First-principles data

Within DFT (r2SCAN), Zr2CS MAX phase (space group P63/mmc) is found to have a resistivity from phonons at 300 K (in the basal plane) of 13.21 μΩ cm, a resistivity from phonons at 300 K (along c) of 27.34 μΩ cm, an electron-phonon coupling constant λ of 0.158 and an electrons' mean free path at 300 K of 19.70 nm. As measured, it has a resistivity of 176 μΩ cm (211 MAX phase, hexagonal, ceramic, 99.2% dense, 293.15 K, four-probe).

Within DFT (PBEsol), orthorhombic Mo3WN2 (molybdenum tungsten nitride) (space group Pmm2) (+1% uniaxial strain along [001]) is found to have a volume of 11.8 Å³/atom.

orthorhombic Mo-Co-Rh-Ga compound MoCoRh5Ga (space group Pmmm) was studied in PET-OMat-S (machine-learned potential), where its lowest optical phonon at the zone centre (negative if imaginary) equals 117.2 cm⁻¹.

Within DFT (r2SCAN), orthorhombic Zn4BeSeTe4 (space group Imm2) (+1.5% biaxial strain in the (100) plane) is found to have an energy relative to the unstrained cell of 3.978 meV/atom and a mean in-plane stress, positive in tension of 1.599 GPa.

Within DFT (PBEsol), orthorhombic W2TaSi6 (tungsten tantalum silicide) (space group Fmmm) is found to have a resistivity at 300 K of 16.5 μΩ cm.

Within DFT (r2SCAN), Sr2ScNbO6 (space group C2/m) (remark: doubtful) is found to have an electron effective mass of 0.75 m_e.

Within DFT (PBEsol), trigonal AgPbIrH6 (silver lead iridium hydride) (space group P3m1) is found to have a volume of 11.0 Å³/atom.

RhCo4 (space group R-3m) was studied in DFT (PBEsol), where its transverse speed of sound in a polycrystal equals 3.444 km/s and its elastic Debye temperature equals 510.1 K.

Within PET-OMAD-S (machine-learned potential), monoclinic Cu3AlGa2S6 (copper aluminum gallium sulfide) (space group C2/m) is found to have a shear modulus (Hill average) of 20.94 GPa, a Young's modulus (Hill average) of 57.49 GPa, a highest zone-centre vibration of the computed cell of 446.4 cm⁻¹, an energy of mixing from CuGaS2 and CuAlS2 in the R-3m structure of 0.880 meV/atom, a Poisson's ratio (Hill average) of 0.373 and a longitudinal speed of sound in a polycrystal of 5.040 km/s.

La4Ti3O12 (space group R-3) (+2.4% biaxial strain in the (11-20) plane) was studied in DFT (r2SCAN), where its energy relative to the unstrained cell equals 12.21 meV/atom and its mean in-plane stress, positive in tension equals 6.298 GPa.

rhombohedral InAlSb2 (indium aluminum antimonide) (space group R3m) (+0.8% uniaxial strain along [11-20]) was studied in DFT (r2SCAN), where its lowest optical phonon at the zone centre (negative if imaginary) equals 30.97 cm⁻¹.

Within DFT (r2SCAN), Au5SiP (space group P4/mmm) is found to have a formation energy of 0.25 eV/atom.

Within mBJ, trigonal MnLaSbO6 (space group P312) (-3% biaxial strain in the (10-10) plane) is found to have a magnetic moment of 0.33 μB/atom.

tetragonal NbTiGe2As2 (space group P4mm) was studied in HISS, where its theoretical band gap equals 0.00 eV.

Within DFT (r2SCAN), monoclinic ZnAg2SiSTe3 (space group Cm) is found to have a hole mass (harmonic mean over directions) of 0.522 m_e.

Within PBEsol+DMFT, monoclinic Mo2Zr2CN (space group P2/m) is found to have a largest lasting moment of a d shell in the paramagnet of 0.081 μB, a largest instantaneous moment of a d shell of 1.764 μB and a mass enhancement of the quasiparticles of 1.093.

trigonal In3GaAl2N6 (indium gallium aluminum nitride) (space group P3m1) was studied in M06-SX, where its theoretical smallest direct gap equals 1.866 eV.

In4P3Sb (space group R3m) was studied in WC, where its theoretical band gap equals 0.00 eV.

MnAl (space group Pm-3m) (+2% biaxial strain in the (111) plane) was studied in hybrid DFT (HSE06) (remark: without LO-TO splitting), where its highest zone-center phonon equals 287 cm-1.

Within DFT (PBEsol), cubic MnTiF6 (manganese(II) hexafluorotitanate) (space group Fm-3m) is found to have a volume of 15.4 Å³/atom.

rhombohedral LaSrPSe (space group R3m) was studied in vdW-DF2, where its hole mass (harmonic mean over directions) equals 0.712 m_e.

Within DD-r2SCANH, orthorhombic TaCs3S2Se2 (space group Fmm2) is found to have a theoretical band gap of 4.58 eV.

ZrCuGa2 (space group P4/mmm) (at 1.5 GPa) was studied in hybrid DFT (HSE06) (remark: without LO-TO splitting), where its highest zone-center phonon equals 255 cm-1.

Within PBEsol+SOC, tetragonal Ni-Rh compound NiRh2 (space group I4/mmm) (on the lattice of IrRh2) is found to have a density of states within about 0.2 eV of the Fermi level of 1.991 states/eV per atom, a largest spin moment on one atom of 0.467 μB and a largest orbital moment on one atom, in size of 0.057 μB.

antiperovskite CuCo3N was studied in DFT (PBEsol), where its elastic constant C44 equals 81.25 GPa, its largest spin moment on one atom equals 1.245 μB, its Poisson's ratio (Hill average) equals 0.303, its longitudinal speed of sound in a polycrystal equals 6.648 km/s, its transverse speed of sound in a polycrystal equals 3.534 km/s and its elastic Debye temperature equals 546.4 K.

cubic Y-La-In-Sn compound YLaInSn (space group F-43m) was studied in hybrid DFT (HSE06) (remark: without LO-TO splitting), where its highest zone-center phonon equals 117 cm-1.

trigonal NaLiZnO2 (sodium lithium zinc oxide) (space group P3m1) was studied in DFT (PBEsol), where its volume equals 10.8 Å³/atom.

monoclinic LiN3 (lithium azide) (space group C2/m) was studied in PET-OMAD-S (machine-learned potential), where its volume equals 10.6 Å³/atom.

HfNi4Ga (space group Cmmm) was studied in DFT (LDA), where its density of states within about 0.2 eV of the Fermi level equals 0.631 states/eV per atom.

Within DFT (r2SCAN), MnFeAuC (space group P2/m) is found to have a volume of 11.8 Å³/atom.

rhombohedral In3Al2As5 (indium aluminum arsenide) (space group R3m) (+1.5% uniaxial strain along [0001]) was studied in DFT (LDA) (remark: doubtful: the gap is so narrow that the bands may be crossed or inverted), where its theoretical smallest direct gap equals 0.047 eV.

Within DFT (r2SCAN), orthorhombic Y-Ni-Ga compound YNi4Ga (space group Cmmm) is found to have a formation energy of -0.47 eV/atom.